Computed values

## LaZn2 (Fd-3m)
GGA-PBEsol results
average volume per atom: 20.1 A^3/atom
measured: LaZn2 (Imma): volume 23.00 Å³/atom (diffraction)

## Sr2CuO2Cl2 (I4/mmm), +2% uniaxial strain along [110]
r²SCAN results
density of electronic states g(E) within roughly 0.2 eV on either side of the Fermi level: 0.126 states/eV per atom
elastic strain energy: 3.161 meV per atom
uniaxial stress σ (positive in tension): 2.951 GPa

## Mg2Mo4NiRh5 (I4/mmm), -1% equibiaxial strain in (001)
GGA-PBEsol results
remark: doubtful
elastic strain energy: 3.427 meV per atom

## Fr2TeCl6 (Fm-3m)
WC results
m_h* (harmonic average over directions): 2.946 m0

## Co3Si2 (P4/mmm)
PBEsol+DMFT results
largest paramagnetic-state d-shell local moment at long times: 1.585 μ_B
largest instantaneous d-shell magnetic moment: 1.853 μ_B

## Nb3S4Se4Ti (P3m1), 3 GPa
r2SCAN+D3(BJ) results
lattice parameter along the a axis: 3.369 angstrom
unit-cell parameter c: 24.11 angstrom
mass density: 5.401 g/cm³
average nearest-neighbor distance: 2.491 angstrom
shortest Ti–X distance (X in the first shell): 2.402 angstrom
maximum first-shell Ti–neighbour separation r_max: 2.559 angstrom

## InNiZn2 (P63/mmc)
HSE results
remark: doubtful: it includes the strain energy of another functional's geometry
ΔH_f: -0.12 eV per atom

## FeP2Ru (P21/m)
GGA-PBEsol results
density of electronic states g(E) within roughly 0.2 eV on either side of the Fermi level: 0.446 states/eV per atom
spin polarization near the Fermi level: -31.59 %
largest local magnetic moment (spin contribution): 0.307 μ_B

## Ag2F4O2Ru (C2/m), -1% equibiaxial strain in (010)
r²SCAN results
calculated direct gap E_g,dir: 1.045 eV

## BaIn2Sb2Sr (P-3m1)
GGA-PBEsol results
average volume per atom: 33.5 A^3/atom

## Hf2ReS3Se3 (Cm), +0.5% equibiaxial strain in (001)
r2SCAN+D3(BJ) results
density of electronic states g(E) within roughly 0.2 eV on either side of the Fermi level: 0.166 states/eV per atom
elastic strain energy: 0.339 meV per atom
⟨σ_∥⟩ (tension positive): 0.510 GPa

## Ge2MnTe4 (R-3m)
vdW-DF-cx results
remark: doubtful: it includes the strain energy of another functional's geometry
ΔH_f: -0.11 eV per atom

## K2NiF4-type O4Sr2V, -1.5% equibiaxial strain in (100)
PBEsol+SOC results
magnetic moment: 0.12 μB/atom

## NTa3Zn (Cmcm)
r2SCAN+SOC results
density of electronic states g(E) within roughly 0.2 eV on either side of the Fermi level: 0.324 states/eV per atom

## Y4GaScN6 (C2/m)
HSE results
ΔH_f: -1.53 eV per atom

## Fe5Sc4Zr (P4/mmm), 6 GPa
PET-OMat-S (machine-learned potential) results
average volume per atom: 14.7 A^3/atom

## CoZn (P4/mmm)
MS-PBEl results
remark: doubtful: it relaxed to a cell whose proportions differ from the given one's by over 8%
magnetic moment: 0.80 μB/atom

## Ba2GdO6Sb (Fm-3m)
r2SCAN0 results
largest local magnetic moment (spin contribution): 6.800 μ_B

## NbSn3S2Se6 (P2/m), -1.5% uniaxial strain along [001], other dimensions held
r2SCAN+rVV10 results
density of electronic states g(E) within roughly 0.4 eV on either side of the Fermi level: 0.224 states/eV per atom
elastic strain energy: 2.207 meV per atom
uniaxial stress σ (positive in tension): -1.821 GPa

## Zr4CrS4 (I4/m)
r²SCAN results
mass density: 5.289 g/cm³
average nearest-neighbor distance: 2.602 angstrom
lattice parameter along the a axis: 9.796 angstrom
unit-cell parameter c: 3.567 angstrom
mean distance d_avg of the 7 nearest atoms from the Zr site: 2.686 angstrom

## Al4PdPt2 (C2/m)
SevenNet-0 (machine-learned potential) results
incompressibility: 111 GPa

## Au2CoNiSn8 (Pmmm)
r²SCAN results
average volume per atom: 22.4 A^3/atom

## InMg3Pb2Pd2Ru (Amm2)
HISS results
density of electronic states g(E) within roughly 0.2 eV on either side of the Fermi level: 0.360 states/eV per atom

## Ca3FeO8Ru (R3m)
r²SCAN results
magnetic moment: 0.45 μB/atom